AM05 run on Mg2CdO3 (space group No. 139), neutral O-site vacancy (V_{O}) (next to 4 Cd and 2 Mg), 30 atoms/cell finished: calculated largest eigenvalue gap in the neighborhood of the Fermi level = 1.567 eV, calculated E_LUMO − E_HOMO = 1.567 eV
PBEsol run on Hf4N3 (space group I4/mmm), (100) surface, 6.7 Å film finished: work function Φ = 2.8 eV
r2SCAN+rVV10 run on Zn3SeTe2 (space group No. 119), neutral Te-site vacancy (V_{Te}), 30-atom cell, μi = μi(pure element) finished: formation enthalpy = 3.3 eV
PBE+D3(BJ) run on Hf2TiSe6 (space group No. 148), ultrathin sheet, 2-layer-thick film finished: work function Φ = 5.3 eV
HSE06 run on tetragonal SnF2(001), 12.4 Å thick finished: electron affinity (EA) = 1.8 eV
PBE run on bcc Mo, Pb on a lattice site (Pb_{Mo}), Pb doping level: 3.12% finished: mean density of states in a window of roughly ±0.4 eV centred on EF = 0.634 states/eV per atom
LDA run on triclinic CaGe2O5, neutral Ge-site vacancy (V_{Ge}) (site 3 of 3), 32 atoms/cell finished: total spin magnetic moment of the cell = 4 μ_B, maximum spin magnetic moment on a single atom = 0.732 μ_B
PBE+D3(BJ) run on CdI2-type VTe2 finished: volume = 23 Å³/atom [experiment: VTe2 (C2/m): volume = 24.47 Å³/atom (diffraction)]
PBE+SOC run on TaW2S6, ultrathin sheet finished: work function Φ = 5.7 eV
revPBE run on ScAlN2 (space group P3m1) (remark: doubtful: it includes the strain energy of another functional's geometry) finished: formation enthalpy = -1.5 eV atom⁻¹
HSE06@PBE run on Ruddlesden-Popper Ba2PbO4(001) (space group No. 139), 6.6 Å thick (remark: doubtful: the step to a band edge, which was taken from another method's bands, may not hold here) finished: calculated E_gap = 2.6 eV [experiment: bulk Ba2PbO4 (I4/mmm): band gap = 1.45 eV (powder, diffuse reflectance)]
Stillinger-Weber (force field) run on ZnCdTeSe (space group Pmm2) finished: maximum zone-centre phonon frequency ω_max of the modelled cell = 301.6 cm⁻¹, excess enthalpy over a mechanical mixture of P-4m2 Cd2TeSe and P-4m2 Zn2TeSe = 12.07 meV per atom
MACE-MPA-0 (machine-learned potential) run on ordered Hf0.5Ti0.5C (space group No. 123) finished: formation enthalpy = -0.9 eV atom⁻¹
PBE run on AlTaO4 (space group No. 60) (remark: doubtful: it includes the strain energy of another functional's geometry) finished: formation enthalpy = -2.9 eV atom⁻¹
PBE run on PdNiGe (space group Pmn21), (100) surface, 7.8 Å film (remark: doubtful: it includes the strain energy of another functional's geometry) finished: E_surf = 1.1 J m-2
PBE run on HfTiC (space group Cmmm), (100) surface, 10.6 Å film finished: mean density of states in a window of roughly ±0.2 eV centred on EF = 0.820 states/eV per atom
PBEsol run on NaBi, (110) film, about 14 Å thick ({100} on the underlying cubic axes), with K for the outermost Na finished: work function Φ = 2.1 eV
PBEsol run on HfSe2, Ti substitutional on Hf (Ti_{Hf}) in a sheet, 1-in-12 replacement finished: a = 3.691 angstrom, geometric thickness (center to center of the outermost atoms) = 3.155 angstrom, mean dopant-site bond length (CN = 6) = 2.571 angstrom, per-atom area change ΔA/A0 = -0.853 %
HSE06 run on cubic BaF2(111) (space group No. 225), 14.5 Å thick finished: calculated E_gap = 7.8 eV [experiment: bulk BaF2 (Fm-3m): band gap = 10.6 eV]
PBE run on TiNbCo4 (space group No. 216), Cr substitutional on Nb (Cr_{Nb}), 1-in-4 replacement finished: a = 6.655 angstrom, mean dopant-site bond length (CN = 16) = 2.763 angstrom, relative change in volume per atom = -1.193 %
MACE-MPA-0 (machine-learned potential) run on ZrSiC2 (space group No. 186) (remark: without LO-TO splitting) finished: top zone-centre optical mode = 659 cm⁻¹
PBE run on 2H-WSSe, ultrathin sheet, 1 layer thick (remark: doubtful) finished: electron affinity (EA) = 3.8 eV
HSE06 run on ordered ZnSe0.2Te0.8 (space group No. 160) finished: calculated E_gap = 1.7 eV
SevenNet-l3i5+D3(BJ) (machine-learned potential) run on 3R-MoS2 (space group No. 160) finished: volume = 17 Å³/atom [experiment: volume = 17.61 Å³/atom (diffraction)]
PBEsol run on GaAl4P5 (space group I-4), (100) surface, 4.4 Å film finished: electron affinity (EA) = 4.9 eV
r²SCAN run on Li3Ag (space group No. 225), neutral antisite Ag on the Li sublattice (Ag_{Li}) (next to 8 Li), Li-rich environment, 32 atoms per supercell finished: formation enthalpy = 0.3 eV
PBE run on LuNbO4(001) (space group No. 4), 5.3 Å thick finished: ionization potential (IP) = 3.9 eV
r2SCAN+rVV10 run on fergusonite YNbO4, N substitutional on O (N_{O}) (4-fold site), N doping level: 12.5% finished: calculated largest eigenvalue gap in the neighborhood of the Fermi level = 2.038 eV, calculated E_LUMO − E_HOMO = 1.123 eV [experiment: undoped YNbO4 (C2/c): band gap = 4.1 eV (powder, absorption edge and luminescence excitation)]
PBE run on delta-TiH2 (space group No. 225) finished: mean density of states in a window of roughly ±0.4 eV centred on EF = 0.472 states/eV per atom
PET-OMat-S (machine-learned potential) run on NbRuAl2 (space group No. 119), Pt substitutional on Ru (Pt_{Ru}), 1-in-8 replacement finished: ΔE_sub = -0.7 eV
PBE+D3(BJ) run on LaYGeI2 (space group No. 10) finished: formation enthalpy = -1.5 eV atom⁻¹
PBEsol run on ordered Ba0.25Sr0.75F2 (space group No. 221) finished: volume = 17 Å³/atom